Simulation summary

formula & symmetry & functional & remark & volume per atom [Å3/atom] & experiment \\
\hline
Ca$_2$Cu$_2$Ga & C2/c & PET-MAD-S 1.6 (machine-learned potential) & - & 20.5 & - \\
FeCo$_2$Ge$_2$ & Pmma & MACE-MPA-0 (machine-learned potential) & - & 12.9 & - \\
Fr2WBr6 & Fm-3m & PET-MAD-S 1.6 (machine-learned potential) & - & 34.9 & - \\
Sr$_2$Sn$_2$SeS$_3$ & Cm & HSE06 & - & 27.5 & - \\
Zr$_4$TiPt & Amm2 & r²SCAN & - & 20.4 & - \\
BaSr$_2$CaSb$_2$O & I4mm & PBEsol & - & 30.2 & - \\
SnGeTe$_3$ & P$\bar{3}$1m & rev-vdW-DF2 & - & 31.7 & - \\
barium zirconate (BaZrO$_3$) & I4/mcm & r²SCAN & - & 14.9 & BaZrO3 (Pm-3m): volume 14.73 Å³/atom (diffraction) \\
Cu$_2$SnBi & P$\bar{3}$m1 & PBEsol & - & 19.6 & - \\
Y$_3$Ag$_2$PdSi$_2$Ge & Amm2 & r²SCAN & - & 19.8 & - \\
WPt$_3$ & P6$_3$/mmc & r²SCAN & - & 15.3 & - \\
chalcopyrite copper aluminum diselenide & - & HSE06 & - & 21.8 & volume 21.54 Å³/atom (diffraction) \\
Ba$_4$Ru$_4$As$_3$P & I4mm & HSE06 & - & 28.4 & - \\
Am$_4$As$_3$P & Pm$\bar{3}$m & PBEsol & - & 24.0 & - \\
BaTiV2O8 & P-3m1 & PBEsol & - & 15.3 & - \\
HfAg5 & P4/mmm & SevenNet-0 (machine-learned potential) & - & 18.7 & - \\
Rb2CdSnTe4 & I-42m & PBEsol & - & 35.1 & - \\
NaAgPbSe$_2$ & P2/c & SevenNet-l3i5 (machine-learned potential) & - & 28.8 & - \\
Pd$_6$Zn$_2$B & Fm$\bar{3}$m & r2SCAN+D3(BJ)-ATM & - & 13.9 & - \\
Rb$_2$TeO$_2$F$_4$ & C2/m & SevenNet-l3i5 (machine-learned potential) & - & 18.4 & - \\
TaNbVW & F$\bar{4}$3m & r²SCAN & - & 16.3 & - \\
Sr$_3$Ca$_4$ & I4/mmm & PET-MAD-S 1.6 (machine-learned potential) & doubtful: it relaxed to a cell whose proportions differ from the given one's by over 8% & 48.2 & - \\
Mg$_8$S$_6$TeSe & I$\bar{4}$2m & PET-MAD-S 1.6+D3(BJ) (machine-learned potential) & - & 23.9 & - \\
CuCd$_2$GaSe$_4$ & Pmn2$_1$ & r²SCAN & - & 25.2 & - \\